DFT results

Q: What does r2SCAN give for orthorhombic Ta₄W₃Ru (Pmmm)?
A: The rigidity modulus is 115 GPa and the Young's modulus (Y) is 301 GPa.

Q: What does r2SCAN give for trigonal SrScIO₆ (P312)?
A: The rigidity modulus is 43 GPa and the Young's modulus (Y) is 113 GPa.

Q: What does r2SCAN give for trigonal NdAlTeO₆ (P-31c)?
A: The lattice thermal conductivity along the a axis at 300 K from the Boltzmann transport equation with r2SCAN is 8.28 W/m·K, the lattice contribution to the thermal conductivity along b at 300 K (Boltzmann transport, r2SCAN meta-GGA) is 8.28 W/m·K, the κL,c(300 K) from DFT (r2SCAN) + phonon BTE is 7.06 W/m·K, the mean free path above which phonons carry half of the heat at 300 K (Boltzmann transport, r²SCAN) is 26.4 nm, the direction-averaged phonon thermal conductivity of the isotopically pure crystal at 300 K from the Boltzmann transport equation with r2SCAN is 8.01 W/m·K and the fractional four-phonon contribution to the inverse lifetime of heat-carrying phonons at 300 K from Boltzmann transport theory at the r2SCAN level is 3.6 %.

Task: estimate the Boltzmann equation in r2SCAN+rVV10 result for trigonal lead disulfide (PbS₂) (P-3m1).
Answer: fractional contribution of intermode tunnelling to κph at T = 300 K from the phonon Boltzmann equation in r2SCAN 2.12 %, ratio of κL in the most conductive direction to that in the least conductive at 300 K (Boltzmann transport, r²SCAN) 4.37, lattice contribution to the thermal conductivity along the least conducting axis at 300 K, calculated by solving the BTE with the r²SCAN functional 1.26 W/m·K, average frequency-normalised phonon linewidth at 300 K (Boltzmann transport, r2SCAN) 3.74 % and average κ_lat (r2SCAN+vdW, 300 K) 4.1 W/m·K

Q: What does r2SCAN+rVV10 give for Li2BeSiS4 (I-4)?
A: The rigidity modulus is 28 GPa and the Young's modulus (Y) is 72 GPa.

Task: estimate the r2SCAN result for CaF2 (Fm-3m).
Answer: rigidity modulus 44 GPa and Young's modulus (Y) 114 GPa
Experiment gives it a shear modulus of 42.7 GPa (polycrystal, 298 K, Hill average computed from single-crystal elastic constants) and a Young's modulus of 110 GPa.

Q: What does r2SCAN give for a (113)-oriented tetragonal MgRu₄Si₃ surface (P4/mmm)?
A: The specific surface energy is 2.14 J/m².

Q: What does the bands' velocities (r2SCAN, with PBEsol's spin-orbit correction) give for C49 hafnium disilicide (Cmcm)?
A: The Drude plasma frequency from r2SCAN, SOC-corrected where applicable is 3.85 eV.

Task: estimate the r2SCAN result for monoclinic Pt₆Si₅ (P2₁/m).
Answer: volume per atom 15.3 Å3/atom

Task: estimate the r2SCAN result for tetragonal SrCaMg (P4/nmm).
Answer: phonon-limited resistivity at 300 K along the most conductive direction (r2SCAN, with any spin-orbit correction) 17.74 micro-ohm cm and phonon-limited resistivity–density product at 300 K 38.4 μΩ cm g/cm³

Task: estimate the r2SCAN+U result for monoclinic Y₂V₃O₉ (P2₁).
Answer: formation energy per atom -3.00 eV/atom

Task: estimate the r2SCAN result for orthorhombic Sc₃ZnGa₃ (Cmcm).
Answer: volume per atom 18.9 Å3/atom

Q: What does r2SCAN give for Mn3Pd5 (Cmmm)?
A: The rigidity modulus is 63 GPa and the Young's modulus (Y) is 166 GPa.

Task: estimate the r2SCAN result for Tc2MnSi (Fm-3m).
Answer: incompressibility 263 GPa

Q: What does r2SCAN give for SrZn2O3 (Cmc21) (temperature: 300)?
A: The largest eigenvalue of κ_lat (r2SCAN, phonon BTE, T = 300 K) is 5.44 W/m·K, the direction-averaged phonon thermal conductivity of the isotopically pure crystal at 300 K from the Boltzmann transport equation with r2SCAN is 4.59 W/m·K, the fractional four-phonon contribution to the inverse lifetime of heat-carrying phonons at 300 K from Boltzmann transport theory at the r2SCAN level is 8.6 %, the mean free path above which phonons carry half of the heat at 300 K (Boltzmann transport, r²SCAN) is 16.9 nm, the lattice thermal conductivity along the a axis at 300 K from the Boltzmann transport equation with r2SCAN is 3.44 W/m·K and the lattice contribution to the thermal conductivity along b at 300 K (Boltzmann transport, r2SCAN meta-GGA) is 4.73 W/m·K.

Q: What does r2SCAN with independent particles and HSE06's gap give for triclinic Zn₃In₂O₆ (P1)?
A: The spread of the absorption onset energy E_onset between polarisations is 0.25 eV, the independent-particle electronic dielectric constant is 3.87, the theoretical maximum solar cell efficiency for a film 500 nm thick is 11.9 % and the α(589 nm) is 0.00 per μm.

Q: What does r2SCAN give for cubic Ti₃TaC₄ (Pm-3m)?
A: The formation energy per atom is -0.96 eV/atom.

Q: What does r2SCAN+U give for monoclinic IrV₃O₉ (C2/c)?
A: The D_calc is 4.07 g/cm³ and the energy above the convex hull of competing phases is 17 meV atom⁻¹.

Q: What does DD-RSH-CAM give for monoclinic MgAl₁₀O₁₆ (Cm)?
A: The calculated band gap Eg is 7.31 eV.

Q: What does Boltzmann equation in r2SCAN give for Ca3BN3 (P4/mmm)?
A: The fractional contribution of intermode tunnelling to κph at T = 300 K from the phonon Boltzmann equation in r2SCAN is 2.07 %, the ratio of κL in the most conductive direction to that in the least conductive at 300 K (Boltzmann transport, r²SCAN) is 2.57, the lattice contribution to the thermal conductivity along the least conducting axis at 300 K, calculated by solving the BTE with the r²SCAN functional is 5.15 W/m·K, the average frequency-normalised phonon linewidth at 300 K (Boltzmann transport, r2SCAN) is 1.60 % and the average lattice thermal conductivity at 300 K from the Boltzmann transport equation with r2SCAN is 10.54 W/m·K.

Q: What does HSE06 give for cubic scandium digermanate (Sc₂Ge₂O₇) (Fd-3m)?
A: The calculated smallest valence-to-conduction band separation at the same k-point is 5.74 eV.

Q: What does r2SCAN give for ThCu3 (Cmcm)?
A: The D_calc is 10.36 g/cm³, the energy above the convex hull of competing phases is 10 meV atom⁻¹, the cohesive energy Ec is 4.55 eV/atom and the Fermi-level density of states is 0.57 per eV per atom.

Q: What does r2SCAN give for wurtzite aluminium nitride (P6₃mc)?
A: The lattice thermal conductivity along the a axis at 300 K from the Boltzmann transport equation with r2SCAN is 349.62 W/m·K, the lattice contribution to the thermal conductivity along b at 300 K (Boltzmann transport, r2SCAN meta-GGA) is 349.62 W/m·K, the κL,c(300 K) from DFT (r2SCAN) + phonon BTE is 311.57 W/m·K, the mean free path above which phonons carry half of the heat at 300 K (Boltzmann transport, r²SCAN) is 273.1 nm, the direction-averaged phonon thermal conductivity of the isotopically pure crystal at 300 K from the Boltzmann transport equation with r2SCAN is 337.26 W/m·K and the fractional four-phonon contribution to the inverse lifetime of heat-carrying phonons at 300 K from Boltzmann transport theory at the r2SCAN level is 2.0 %.
As measured, it has a thermal conductivity of 260 W/(m K) (substrate ceramic).

Q: What does HSE06 give for layered hexagonal MgMoN₂?
A: The calculated smallest valence-to-conduction band separation at the same k-point is 2.38 eV.

Q: What does r2SCAN+U give for Fe4O3F5 (Cmcm)?
A: The volume per atom is 11.3 Å3/atom.

Task: estimate the r2SCAN+rVV10 result for rhombohedral CsPt₂Te₃ (R-3m).
Answer: formation energy per atom -0.68 eV/atom

Q: What does r2SCAN+rVV10 give for cubic BiRhS (P2₁3)?
A: The D_calc is 9.77 g/cm³, the energy above the convex hull of competing phases is -74 meV atom⁻¹ and the cohesive energy Ec is 4.31 eV/atom.
Experimentally, BiRhS (P213) has a density of 9.88 g/cm³ (pyrite-type derivative, 298 K, X-ray density).

Q: What does r2SCAN's bands fitted to HSE06's (with spin-orbit coupling) give for CsGaS₂-mC16 (C2/c)?
A: The band gap used in the calculation (HSE06 with spin-orbit coupling) is 4.42 eV.

Q: What does rev-vdW-DF2 give for cubic PtSbTe (P2₁3)?
A: The formation energy per atom is -0.38 eV/atom.

Task: estimate the Boltzmann equation in the hybrid HSE06 result for orthorhombic Y₃CoO₆ (Cmc2₁) (temperature: 300) (remark: without scattering by spins).
Answer: orientationally averaged κph at T = 300 K from the BTE with HSE06 force constants 3.72 W/m·K, κL along the lowest-κ direction at 300 K (HSE06, BTE) 2.69 W/m·K and lattice thermal conductivity anisotropy ratio κ_max/κ_min at 300 K (BTE, HSE06) 1.89

Task: estimate the r2SCAN result for Ta3Ir4Al (P4/mmm).
Answer: hyperbolic window width ΔE 0.00 eV, C*ab 4, CIELAB L* 75.6, colour coordinate a* -3, b* color value (+ yellow, − blue) -3 and minimum plasma frequency over polarization directions 5.83 eV

Q: What does r2SCAN's bands fitted to HSE06's (with spin-orbit coupling) give for tetragonal Cu₂InGaTe₄ (I-4)?
A: The band gap used in the calculation (HSE06 with spin-orbit coupling) is 1.00 eV.